| crystal | symmetry | theory | result | experiment |
|---|---|---|---|---|
| Sc3CS2 | R-3m | r2SCAN meta-GGA | theoretical bandgap energy 0.00 eV | - |
| magnesium scandium sulfide (MgSc2S4) | Imma, orthorhombic | HSE06 hybrid DFT | theoretical Eg (direct) 2.00 eV; density ρ 2.85 g/cm^3; formation energy with respect to competing phases 49 meV/atom | MgSc2S4 (Fd-3m): band gap = 3.0 eV (powder, 300 K, optical) |
| LuRh3H4 (lutetium rhodium hydride) | Pm-3m, cubic | GGA-PBE | E_form -0.30 eV per atom | - |
| lanthanum sulfoiodide (LaSI) | R-3m, rhombohedral | r2SCAN meta-GGA | me* 1.41 mₑ | - |